Simulation summary

With r2SCAN meta-GGA, we obtain for CsB3O5 (space group P212121) a formation energy of -2.59 eV/atom.

Calculations on BiPS4 (space group Ibca) with revTPSS yield a formation energy of -0.34 eV/atom.

Calculations on B20 MnSi with optB88-vdW yield a formation energy of -0.35 eV/atom. Measurements on it find a formation enthalpy of -60.7 kJ/mol (298 K).

With BLYP, we obtain for mcconnellite (CrCuO2) a formation energy of -1.59 eV/atom. In experiments on CrCuO2 (R-3m), the formation enthalpy is -670.8 kJ/mol (delafossite 3R, powder, 298 K, third-law analysis of literature emf data with measured heat capacity).

With revPBE, we obtain for Tl2Te3 (space group Cc) a formation energy of -0.20 eV/atom. In the lab, Tl2Te3 (C2/c) shows a formation enthalpy of -90.2 kJ/mol, or -0.187 eV per atom (at 298 K, by electromotive force measurements).

With vdW-DF-cx, we obtain for spinel Fe2CdO4 (space group Fd-3m) a formation energy of -1.22 eV/atom. In the lab, it shows a formation enthalpy of -1069.8 kJ/mol.

Calculations on NiTa2O6 (space group P42/mnm) with vdW-DF2 yield a formation energy of -2.73 eV/atom.

With r²SCAN+rVV10, we obtain for yellow-phase SnCsI3 a formation energy of -1.07 eV/atom.

With vdW-DF-cx, we obtain for Na2SO3 (space group P-3) a formation energy of -1.75 eV/atom. In experiments on it, the formation enthalpy is -263.1 kcal/mol (298 K).

With r²SCAN+rVV10, corrected for spin-orbit coupling, we obtain for AlB2-type UB2 a formation energy of -0.63 eV/atom. As measured, it has a formation enthalpy of -164 kJ/mol, or -0.567 eV/atom (hexagonal).

With SCAN, we obtain for AuTeI (space group P21/c) a formation energy of -0.22 eV/atom.

With vdW-DF2, we obtain for ZnErCsSe3 (space group Cmcm) a formation energy of -1.47 eV/atom.

With r²SCAN+D3, we obtain for rock-salt EuS (space group Fm-3m) a formation energy of -2.50 eV/atom. Experimentally, it has a formation enthalpy of -451.9 kJ/mol (cubic, 298 K).

Calculations on Co3YB2 (space group P6/mmm) with r2SCAN meta-GGA yield a formation energy of -0.40 eV/atom.

Calculations on CaFe2O4-type In2SrO4 with DFT (PBE) yield a formation energy of -1.94 eV/atom.

Calculations on zircon-type VLuO4 (space group I41/amd) with vdW-DF2 yield a formation energy of -3.33 eV/atom.